Formula  Space group  System  Theory  Remark  Result  observed
Fe4Co3Ni  Cmmm  -  GGA-PBEsol  -  electronic density of states near the Fermi level (within about 0.2 eV) 1.041 states/eV per atom; spin polarization near EF -70.44 %; largest on-site spin moment 2.760 Bohr magnetons  -
CaCuP  P63/mmc  -3% axial strain in the [0001] direction  r²SCAN  -  cell parameter a 4.031 angstrom; cell parameter along the c axis 7.655 angstrom; mass density 4.150 g/cc; mean NN distance 2.556 angstrom; minimum first-shell distance around Ca 3.013 angstrom; distance from calcium to the furthest atom in its first coordination sphere 3.013 angstrom  unstrained CaCuP (P63/mmc): a = 4.06, c = 7.811 Å (powder XRD)
Fe6PtPd  P4/mmm  -  EAM (force field)  -  C44 82.73 GPa  -
KAuO5  Ibam  -  GGA-PBE  doubtful  reciprocal of the direction-averaged inverse hole effective mass 3.944 m_0  -
WVS2Te2  -  free-standing 2D crystal, under an in-plane biaxial strain of +3%  GGA-PBEsol  doubtful  work function Φ 4.87 eV  -
GeSi3C3Sn  Pm  -  LDA  -  minimum first-shell distance around C 1.864 angstrom; distance from carbon to the furthest atom in its first coordination sphere 1.949 angstrom  -
wurtzite MgO  P63mc  at p = 3 GPa  PBEsol+D3  -  volume 10.8 Å³ per atom  MgO (Fm-3m) at ambient pressure: volume = 9.34 Å³/atom (300 K, diffraction)
In3Al2GaSe6  -  free-standing 2D crystal, ε = +2.25% along the shortest lattice translation, zero transverse strain  HSE06@PBE  doubtful  VBM depth below vacuum 6.54 eV  -
Y2ScNb  Pmm2  -  LAK  -  electronic density of states near the Fermi level (within about 0.2 eV) 0.970 states/eV per atom; Fermi velocity averaged over the Fermi surface 2.539 10⁵ m/s  -
GaInAsSb  Pmm2  -  GGA-PBE  without LO-TO splitting  highest-frequency Γ mode without LO–TO splitting 214 cm-1  -
AuCu3-type YIn3  Pm-3m  -  rSCAN  -  electronic density of states near the Fermi level (within about 0.2 eV) 0.456 states/eV per atom  -
ordered Sn0.25Ge0.25Si0.5O2  P1  -0.5% (001) biaxial strain  LDA  -  computed bandgap energy 2.94 eV  -
Ba2TiTaO6  P4/mmm  +0.5% (001) biaxial strain  GGA-PBEsol  -  cell parameter a 4.053 angstrom; cell parameter along the c axis 8.048 angstrom; mass density 7.529 g/cc; mean NN distance 2.169 angstrom; minimum first-shell distance around Ta 1.998 angstrom; distance from tantalum to the furthest atom in its first coordination sphere 2.027 angstrom  -
cubic double perovskite Ba2YTaO6  -  -  PET-MAD-S 1.6 (machine-learned potential)  -  bulk elastic modulus 140 GPa  bulk modulus = 157 GPa (powder, synchrotron X-ray diffraction in a diamond anvil cell)
Sr2TiSnO6  I4/m  +0.8% axial strain in the [100] direction  rigid-ion Morse (force field)  doubtful: this method may have relaxed the cell to another structure than the given one  volume 12.8 Å³ per atom  -
Ru2PtAgAl  I4mm  +1.5% axial strain in the [110] direction  WC  -  electronic density of states near the Fermi level (within about 0.2 eV) 1.148 states/eV per atom; uniaxial tensile stress (negative in compression) 2.397 GPa  -
SbNbSe4  Cmmm  -  PET-OMAD-S (machine-learned potential)  -  lowest q = 0 optical phonon frequency ν_opt (minus sign if imaginary) -102.3 cm-1  -
w-BN  P63mc  -  non-SCC DFTB (tight binding)  -  volume 6.4 Å³ per atom  BN (F-43m): volume = 5.91 Å³/atom (diffraction)
Cd2STe  Cm  -  r²SCAN+rVV10  doubtful: it includes the strain energy of another functional's geometry  formation energy from the elements -0.61 eV/atom  -
Ca3FeGaO6  R-3c  -  r²SCAN  -  total magnetic moment per atom 0.00 μB/atom  -
SiO2  I41/amd  at p = 4 GPa  HSEsol  -  computed bandgap energy 8.37 eV  SiO2 (amorphous, fused silica) at ambient pressure: band gap = 8.9 eV
Mn3PtTe4  C2/m  spin polarisation off  GGA-PBEsol  -  volume 18.3 Å³ per atom  -
ordered WS1.5Se0.5  Pmm2  -  PBE+D3(BJ)  -  computed Eg (direct) 1.229 eV  -
HfSSe  P-3m1  at p = 4 GPa  PBE+D3(BJ)  -  lowest q = 0 optical phonon frequency ν_opt (minus sign if imaginary) 36.76 cm-1  -